Computed values

Cd2 Hg1 S1 Se3 Zn1 (Pmm2) / Stillinger-Weber (force field) (remark: without LO-TO splitting) / highest optical phonon frequency at Γ: 419 cm^-1
Cd1 Cu2 Ru2 Zn3 (Fmmm), biaxially strained by +1% in the (001) plane / DFT (r2SCAN) (remark: without LO-TO splitting) / highest optical phonon frequency at Γ: 282 cm^-1
BaZnGa2Al (I-4m2) / PET-MAD-S 1.6 (machine-learned potential) (remark: without LO-TO splitting) / highest optical phonon frequency at Γ: 256 cm^-1
Co3 Si1 (P63/mmc), +2.4% [0001] uniaxial strain / DFT (r2SCAN) (remark: without LO-TO splitting) / highest optical phonon frequency at Γ: 360 cm^-1
Ag1 Ga1 Mg2 Te4 (I-42m), +4.5% [001] uniaxial strain / HISS (remark: without LO-TO splitting) / highest optical phonon frequency at Γ: 266 cm^-1
Co2 Ir1 La1 (C2/m) / DFT (r2SCAN) (remark: without LO-TO splitting) / highest optical phonon frequency at Γ: 258 cm^-1
Ga2Al5As2Sb5 (R3m), +2.4% uniaxial strain along [0001], other dimensions held / hybrid DFT (HSE06) (remark: without LO-TO splitting) / highest optical phonon frequency at Γ: 352 cm^-1
As6 Hf4 Pb1 Sn1 (I-42m), biaxially strained by -0.8% in the (100) plane / DFT (PBEsol) (remark: without LO-TO splitting) / highest optical phonon frequency at Γ: 248 cm^-1
As1 Ga1 Na1 (C2/m), sheared by +3.38% between the [001] and [010] axes / hybrid DFT (HSE06) (remark: without LO-TO splitting) / highest optical phonon frequency at Γ: 265 cm^-1
boron nitride (Fmm2) / r2SCAN+rVV10 (remark: without LO-TO splitting) / highest optical phonon frequency at Γ: 1373 cm^-1; vs experiment: BN (hexagonal, AA' stacking, P63/mmc): highest zone-centre phonon = 1366 cm⁻¹ (Raman spectroscopy)
Ag1 K3 O2 Rb2 Te1 (Pmm2), biaxially strained by +1% in the (100) plane / DFT (PBEsol) (remark: without LO-TO splitting) / highest optical phonon frequency at Γ: 527 cm^-1
Ni4 O8 Si1 Sn1 (F-43m) / hybrid DFT (HSE06) (remark: without LO-TO splitting) / highest optical phonon frequency at Γ: 791 cm^-1